* Rh₅Ti₄Mg [P4/mmm, #123], (110) face, d_slab = 4.4 Å: HSE06 calculated energy band gap 0.00 eV
* SnSr₄S₅ [I4/m, #87]: LDA calculated energy band gap 1.42 eV
* FeLa₂MgSe₆ [R-3, #148]: PBEsol calculated energy band gap 0.00 eV
* calcium metagermanate perovskite [Pnma, #62], (100) face, d_slab = 8.0 Å: HSE06 calculated energy band gap 3.55 eV
* europium (Eu) [P6₃/mmc, #194]: MS-PBEl calculated energy band gap 0.00 eV [lab value: Eu (phase not stated): band gap 0 eV (metallic, no gap)]
* Al₃Pd₄Hf [R-3m, #166], (11-20) face, d_slab = 8.8 Å: HSE06 calculated energy band gap 0.00 eV
* ZrP2O6F2 [P-3m1], sheet, 1 layer: HSE06+D3 calculated energy band gap 6.16 eV
* Pb₂AlHf₅, thin (101)-oriented layer, approximately 7 Å thick, with Ge on the outermost Pb sites: r2SCAN calculated energy band gap 0.00 eV
* ZnTi₂Ge₃ [Amm2, #38]: HSE06 calculated energy band gap 0.00 eV
* Mg4LaIr2 [P42/mnm]: LDA calculated energy band gap 0.00 eV
* W₃SeO₁₂ [R-3, #148]: r2SCAN calculated energy band gap 2.27 eV
* TaCs₂Br₆ [Fm-3m, #225], (110) face, d_slab = 3.8 Å: PBEsol calculated energy band gap 0.00 eV
* Mo₅WTiTa [P4₂/mmc, #131]: HSE06 calculated energy band gap 0.00 eV
* silver gallium sulfide (AgGaS₂) [Pmn2₁, #31], (100) face, d_slab = 7.8 Å: HSE06 calculated energy band gap 2.58 eV [lab value: bulk AgGaS2 (phase not stated): band gap 2.7 eV (direct)]
* SnZrO₄ [Pmma, #51]: DD-RSH-CAM calculated energy band gap 4.83 eV
* Al₅PtRh₄ [P4/mmm, #123], (110) face, d_slab = 6.2 Å: PBEsol calculated energy band gap 0.00 eV
* WMoZr₈Ge₆ [I-42m, #121]: r2SCAN+rVV10 calculated energy band gap 0.00 eV
* ZnNbF6 [P312], (11-20) surface, 10.0 Å film: HSE06 calculated energy band gap 0.00 eV
* NiIrSi [P4/nmm, #129]: HSE06 calculated energy band gap 0.00 eV
* Sr2NiGe [R3m]: HSEsol calculated energy band gap 0.00 eV
* In2TeSe [P-3m1], sheet, 2 layers: evGW0@r2SCAN calculated energy band gap 2.08 eV
* GaIrZr₄ [I422, #97]: PBEsol calculated energy band gap 0.00 eV
* LaNi2Ga [P63/mmc], (10-10) surface, 3.6 Å film: HSEsol calculated energy band gap 0.00 eV
* MgCd3Se3Te [P3m1], (11-20) surface, 8.7 Å film: r2SCAN calculated energy band gap 2.05 eV
* CoPTe [P2₁/c, #14], (110) face, d_slab = 12.2 Å: PBEsol calculated energy band gap 0.00 eV
* TaNb2O6 [P42/mnm], (100) surface, 9.8 Å film: HSE06 calculated energy band gap 1.35 eV
* stannite Cu2CdGeSe4 [I-42m], (100) surface, 8.6 Å film: r2SCAN calculated energy band gap 0.81 eV [lab value: bulk Cu2CdGeSe4 (I-42m): band gap 1.14 eV (powder, external quantum efficiency edge)]
* IrTa [Pmma, #51], (001) face, d_slab = 14.4 Å: HSE06 calculated energy band gap 0.00 eV
* GaBN₂ [P3m1, #156], (11-20) face, d_slab = 8.6 Å: AM05 calculated energy band gap 2.27 eV
* Fe2Co4CGe2, (101) film, about 12 Å thick ({111} on the underlying cubic axes), with Ir for the outermost Co: HSE06 calculated energy band gap 0.00 eV
* Zr2BN [Cmcm], (001) surface, 4.8 Å film: HSE06 calculated energy band gap 0.00 eV
* AlCu₂PtSc₄ [R-3m, #166]: HISS calculated energy band gap 0.00 eV